Calculated properties

Calculations on Ag (C2/m) with rVV10 yield a volume of 18 A^3/atom. When Ag (Fm-3m) is measured, the volume is 17.05 Å³/atom (293 K, diffraction). Calculations on Gd₂In₉Ni₃ (Cmcm) with PBE+U yield a volume of 21 A^3/atom. Calculations on AgGaOS (Pmm2) (biaxially strained by -3.6% in the (010) plane) with PW91 yield a volume of 17 A^3/atom. Calculations on Fe₃Mn₃Pb₂ (P6̄m2) with PET-OMat-S (machine-learned potential) yield a volume of 16 A^3/atom. Calculations on CP₄Sr₂Zr (C2/m) with DFT (PBE) yield a volume of 22 A^3/atom. With MACE-MPA-0 (machine-learned potential), we obtain for V6GaGe (Pm-3) (+2% biaxial strain in the (001) plane) a volume of 14 A^3/atom. With MACE-MPA-0 (machine-learned potential), we obtain for Ir2PtCuAl8 (C222) (-1.2% uniaxial strain along [001]) a volume of 16 A^3/atom. With EAM (force field), we obtain for Al₂Ta (Fm3̄m) a volume of 22 A^3/atom. With GFN1-xTB (tight binding), we obtain for W a volume of 17 A^3/atom. When W (Im-3m) is measured, the volume is 15.85 Å³/atom (diffraction). Calculations on CdInO₄Sc (R3m) (biaxially strained by +0.8% in the (0001) plane) with SevenNet-l3i5+D3(BJ) (machine-learned potential) yield a volume of 14 A^3/atom. With PET-MAD-S 1.6 (machine-learned potential), we obtain for AsBrCdSr (Pmm2) a volume of 31 A^3/atom. With MACE-MPA-0+D3(BJ) (machine-learned potential), we obtain for Al₂O₃ (R3̄) (uniaxially strained by +2% along [0001]) a volume of 9 A^3/atom. In experiments on unstrained Al2O3 (R-3c), the volume is 8.48 Å³/atom (diffraction). Calculations on ordered Cd₀.₂₅Zn₀.₇₅S (P3m1) (biaxially strained by +3% in the (0001) plane) with DFT (PBEsol) yield a volume of 21 A^3/atom. Calculations on F₄Hg₂Mn (Pbam) with PBE+U yield a volume of 18 A^3/atom. Calculations on D022 Al₃Ta (at a pressure of 8 GPa) with DFT (PBE) yield a volume of 15 A^3/atom. Experiment gives Al3Ta (I4/mmm) at ambient pressure a volume of 15.75 Å³/atom (293 K, diffraction). Calculations on fluorite-type Al₂Cu (initial space group: Fm-3m) with EAM (force field) yield a volume of 17 A^3/atom. Measurements on Al2Cu (I4/mcm) find a volume of 14.96 Å³/atom (diffraction).